HfTi2Al2, (100)-cut slab, about 7 Å thick (on the ordered crystal's own axes) by r2SCAN → calculated band gap 0.00 eV
Sr2TeBr2 in R-3m, No. 166, 2D form, 2 layers by HSE06+D3 (remark: doubtful: the cell may not be fully relaxed) → calculated smallest direct gap 4.135 eV
Zr2Ta2MoC5 in C2/m, No. 12, P incorporated on the C sublattice (next to 6 Ta), 1 in 15 by r2SCAN → substitution energy 1.44 eV
Cs2NbClI5 in I4mm, No. 107, K incorporated on the Cs sublattice, 25% K by r²SCAN+SOC → density of states within about 0.4 eV of the Fermi level 0.733 states/eV per atom
ordered InP0.4As0.6 in F222, No. 22, Sn incorporated on the As sublattice (site 2 of 2), 1 in 9 by r²SCAN+D3(BJ) (remark: doubtful: it includes the strain energy of another functional's geometry) → substitution energy 1.75 eV
Ag3VSe4 in P-43m, No. 215 by SCAN+rVV10 → hole mass (harmonic mean over directions) 0.573 m_e
Cs2SnCl6 in P-3m1 by PBEsol (remark: without LO-TO splitting) → highest zone-center phonon frequency 291 cm-1; vs lab value: Cs2SnCl6 (vacancy-ordered double perovskite, Fm-3m): highest zone-centre phonon = 308 cm⁻¹ (powder, Raman spectroscopy)
Pd7Ni5, (100)-cut slab, about 11 Å thick, with Co for the outermost Ni by r2SCAN → work function 4.76 eV
Ru2IrCo in P-6m2, No. 187, (11-20) surface plane, 5.3 Å film by r2SCAN → net magnetic moment 1.00 μB/atom
Y2CuAl3 in Cm, No. 8 by r2SCAN → density of states within about 0.2 eV of the Fermi level 0.603 states/eV per atom
CaNi4Si2 in P4_2/mnm, No. 136 by PBEsol (remark: without LO-TO splitting) → highest zone-center phonon frequency 391 cm-1
PtPbBi6I12 in R-3, No. 148, Cl incorporated on the I sublattice (2-fold site), 1 in 24 by rVV10 → substitution energy -0.36 eV
ordered Sn0.0625Ge0.5625Si0.375 in R3m, No. 160, neutral Si monovacancy (site 1 of 6), 48-atom cell by r2SCAN → mean outward shift of the defect site's first shell of neighbours -0.239 Å, largest shift of a host atom 0.369 Å
MgAl10O16 in R3m, No. 160, H incorporated on the O sublattice (site 1 of 8), 1 in 16 by HSE06 → calculated widest gap near the Fermi level 3.631 eV, calculated gap between filled and empty levels 1.533 eV, net spin moment of the cell 1 μB, largest spin moment on one atom 0.093 μB
TaW4Mo3 in Pmmm, Cr substituting for Mo (site 1 of 2), 1 in 12 by PBEsol → density of states within about 0.4 eV of the Fermi level 0.469 states/eV per atom
Zr2Rh2Au in P4/mbm, No. 127 by r²SCAN+SOC → density of states within about 0.2 eV of the Fermi level 0.659 states/eV per atom